Calculated properties

trigonal Ba2PdPtO6 (P-3m1, #164) was studied in r2SCAN, where its m*_DOS (electrons) equals 4.2 mₑ, its effective density of states in the conduction band at room temperature equals 2.1e+20 per cm³, its energy separation to the next conduction band equals 0.19 eV, its hole effective mass equals 3.4 mₑ, its effective hole mass for density of states calculations equals 11 mₑ and its effective density of states at the valence band edge at room temperature equals 8.9e+20 per cm³. Within r2SCAN+U, monoclinic BaMn2Fe4O11 (Cc, #9) is found to have a m*_DOS (electrons) of 4.1 mₑ, an effective density of states in the conduction band at room temperature of 2.1e+20 per cm³, a ΔE to next CB (same spin) of 0.00 eV, a spin splitting between the conduction band edges of 0.41 eV, a hole effective mass of 1.8 mₑ and an effective hole mass for density of states calculations of 1.5 mₑ. monoclinic Ca4SiI4 (C2/m, #12) was studied in r2SCAN+rVV10, where its m*_DOS (electrons) equals 1.1 mₑ, its effective density of states in the conduction band at room temperature equals 3e+19 per cm³, its energy separation to the next conduction band equals 0.67 eV, its hole effective mass equals 0.91 mₑ, its effective hole mass for density of states calculations equals 2.3 mₑ and its effective density of states at the valence band edge at room temperature equals 8.5e+19 per cm³. orthorhombic BaNd2O4 (Pnma, #62) was studied in r2SCAN, where its m*_DOS (electrons) equals 0.76 mₑ, its effective density of states in the conduction band at room temperature equals 1.7e+19 per cm³, its energy separation to the next conduction band equals 0.34 eV, its hole effective mass equals 5.0 mₑ, its effective hole mass for density of states calculations equals 5.1 mₑ and its effective density of states at the valence band edge at room temperature equals 2.9e+20 per cm³. trigonal SrBe2As2 (P-3m1, #164) was studied in r2SCAN, where its m*_DOS (electrons) equals 2.1 mₑ, its effective density of states in the conduction band at room temperature equals 7.7e+19 per cm³, its energy separation to the next conduction band equals 0.98 eV, its hole effective mass equals 0.33 mₑ, its effective hole mass for density of states calculations equals 0.65 mₑ and its effective density of states at the valence band edge at room temperature equals 1.3e+19 per cm³. monoclinic Tl2PbThSe4 (P2/m, #10) was studied in r2SCAN+rVV10, where its m*_DOS (electrons) equals 0.43 mₑ, its effective density of states in the conduction band at room temperature equals 7e+18 per cm³, its energy separation to the next conduction band equals 0.07 eV, its hole effective mass equals 0.33 mₑ, its effective hole mass for density of states calculations equals 0.47 mₑ and its effective density of states at the valence band edge at room temperature equals 8.1e+18 per cm³. Within r2SCAN+rVV10, Rb2CuBr2Cl2 (Cmce) is found to have a m*_DOS (electrons) of 12 mₑ, an effective density of states in the conduction band at room temperature of 1.1e+21 per cm³, a ΔE to next CB (same spin) of 0.00 eV, a hole effective mass of 1.3 mₑ, an effective hole mass for density of states calculations of 1.5 mₑ and an effective density of states at the valence band edge at room temperature of 4.7e+19 per cm³. orthorhombic SrGe2B2O8 (Pnma, #62) was studied in r2SCAN, where its m*_DOS (electrons) equals 0.53 mₑ, its effective density of states in the conduction band at room temperature equals 9.6e+18 per cm³, its energy separation to the next conduction band equals 1.18 eV, its hole effective mass equals 19 mₑ, its effective hole mass for density of states calculations equals 15 mₑ and its effective density of states at the valence band edge at room temperature equals 1.5e+21 per cm³. triclinic Co6OF11 (P1, #1) was studied in r2SCAN+U, where its m*_DOS (electrons) equals 17 mₑ, its effective density of states in the conduction band at room temperature equals 1.8e+21 per cm³, its ΔE to next CB (same spin) equals 0.17 eV, its spin splitting between the conduction band edges equals 2.06 eV, its hole effective mass equals 30 mₑ and its effective hole mass for density of states calculations equals 14 mₑ. Within r2SCAN+rVV10, FrAgPuS3 (Cmcm) is found to have a m*_DOS (electrons) of 6.4 mₑ, an effective density of states in the conduction band at room temperature of 4.1e+20 per cm³, a ΔE to next CB (same spin) of 0.00 eV, a spin splitting between the conduction band edges of 1.33 eV, a hole effective mass of 1.8 mₑ and an effective hole mass for density of states calculations of 1.9 mₑ. Measurements on CaMg2Bi2 (P-3m1) find a hole mass of 0.46 m_e (single crystal, density-of-states mass from room-temperature Seebeck and Hall data). Within r2SCAN+rVV10, CaMg2Bi2 (P-3m1) is found to have a m*_DOS (electrons) of 1.1 mₑ, an effective density of states in the conduction band at room temperature of 2.8e+19 per cm³, an energy separation to the next conduction band of 0.75 eV, a hole effective mass of 0.28 mₑ, an effective hole mass for density of states calculations of 0.41 mₑ and an effective density of states at the valence band edge at room temperature of 6.5e+18 per cm³. Within r2SCAN, YAl6Si18O2N30 (P1) is found to have a m*_DOS (electrons) of 9.8 mₑ, an effective density of states in the conduction band at room temperature of 7.7e+20 per cm³, a ΔE to next CB (same spin) of 3.68 eV, a hole effective mass of 4.1 mₑ, an effective hole mass for density of states calculations of 3.6 mₑ and an effective density of states at the valence band edge at room temperature of 1.7e+20 per cm³. mikasaite (Fe2(SO4)3) was studied in r2SCAN+U, where its m*_DOS (electrons) equals 23 mₑ, its effective density of states in the conduction band at room temperature equals 2.7e+21 per cm³, its ΔE to next CB (same spin) equals 0.00 eV, its spin splitting between the conduction band edges equals 0.03 eV, its hole effective mass equals 13 mₑ and its effective hole mass for density of states calculations equals 13 mₑ. Within r2SCAN+rVV10, rhombohedral Ba2AgO2Cl (R-3m, #166) is found to have a m*_DOS (electrons) of 3.0 mₑ, an effective density of states in the conduction band at room temperature of 1.3e+20 per cm³, an energy separation to the next conduction band of 1.52 eV, a hole effective mass of 6.8 mₑ, an effective hole mass for density of states calculations of 17 mₑ and an effective density of states at the valence band edge at room temperature of 1.7e+21 per cm³. Within r2SCAN, NbSbO4 (Cm) is found to have a m*_DOS (electrons) of 1.4 mₑ, an effective density of states in the conduction band at room temperature of 4.2e+19 per cm³, an energy separation to the next conduction band of 0.65 eV, a hole effective mass of 2.2 mₑ, an effective hole mass for density of states calculations of 4.5 mₑ and an effective density of states at the valence band edge at room temperature of 2.4e+20 per cm³. Rb2LiMoF6 (Fm-3m) was studied in r2SCAN+U, where its m*_DOS (electrons) equals 18 mₑ, its effective density of states in the conduction band at room temperature equals 1.9e+21 per cm³, its ΔE to next CB (same spin) equals 0.00 eV, its hole effective mass equals 8.6 mₑ, its effective hole mass for density of states calculations equals 8.7 mₑ and its effective density of states at the valence band edge at room temperature equals 6.4e+20 per cm³.